* MgCdSe2 (R3m): LDA calculated band gap 1.35 eV
* rocksalt SrS (Fm-3m): optB86b-vdW calculated band gap 2.42 eV; vs experiment: band gap = 4.3 eV (rock salt, indirect)
* AlN (F-43m): GW (G0W0@PBE) calculated band gap 4.74 eV; vs experiment: band gap = 5.4 eV (zincblende, 0 K)
* cubic ZnS, (001) in-plane biaxial strain of -2%: HSE06 calculated band gap 3.51 eV; vs experiment: unstrained ZnS (sphalerite, F-43m): band gap = 3.6 eV (at Γ)
* PdRuGe (F-43m): PBE calculated band gap 0.00 eV
* rhombohedral LaGaO3 (R-3c): PBE calculated band gap 3.58 eV; vs experiment: LaGaO3 (orthorhombic perovskite, Pnma): band gap = 4.4 eV
* CaMg2As2 (P-3m1), at the lattice parameters of CaMg2Sb2: HSE06@PBE calculated band gap 1.41 eV
* wurtzite SiGe (P6_3mc), (0001) in-plane biaxial strain of -0.8%: GW (G0W0@PBE) calculated band gap 0.91 eV; vs experiment: Si0.5Ge0.5 (alloy, amorphous): optical gap = 1.43 eV (film, hydrogenated a-Si,Ge:H, about 50 at.% Ge, magnetron sputtered, Tauc plot)
* beta-SrCN2, (0001) in-plane biaxial strain of +1.6%: HSE06@PBE calculated band gap 4.26 eV
* Mg3S2 (R32): LAK (remark: doubtful: the gap is so narrow that the bands may be crossed or inverted) calculated band gap 0.14 eV
* CaC2-I, uniaxial strain ε = +3% along [110]: PW91 calculated band gap 1.47 eV
* cubic Mg2Si: PBE calculated band gap 0.22 eV; vs experiment: band gap = 0.77 eV (antifluorite, 0 K, indirect)
* B1 HfN, P = 12 GPa: PBE calculated band gap 0.00 eV; vs experiment: HfN (Fm-3m) at ambient pressure: band gap = 0 eV (a metal, no gap)
* ZnO (F-43m), P = 3 GPa: HSE06@PBE calculated band gap 2.50 eV; vs experiment: ZnO (zinc blende, F-43m) at ambient pressure: band gap = 3.27 eV
* beta1-Ni3Si, uniaxial strain ε = +1.6% along [111]: PBE calculated band gap 0.00 eV; vs experiment: unstrained Ni3Si (Pm-3m): band gap = 0 eV (metallic, no gap)
* CdHgSe2 (P-4m2): HSE06 calculated band gap 0.35 eV
* Ca4SO3 (Pm-3m): HSE06+D3(BJ) calculated band gap 4.28 eV
* MoSi2-type HfPd2: PBEsol calculated band gap 0.00 eV
* HfGa2 (P6/mmm): LDA calculated band gap 0.00 eV
* Ag3In (Pmm2): PBE calculated band gap 0.00 eV
* RuNbN (P4/nmm): PBE calculated band gap 0.00 eV
* half-Heusler ScNiSb, P = 10 GPa: LDA (VWN) calculated band gap 0.31 eV; vs experiment: ScNiSb (F-43m) at ambient pressure: band gap = 0.38 eV (Arrhenius fit of resistivity)
* Au (Fm-3m), -2% biaxial strain in the (001) plane: r²SCAN calculated band gap 0.00 eV; vs experiment: unstrained Au (Fm-3m): band gap = 0 eV (a metal, no gap)
* InAlSb2 (P-4m2), (001) in-plane biaxial strain of -2.25%: GW (G0W0@PBE) calculated band gap 1.03 eV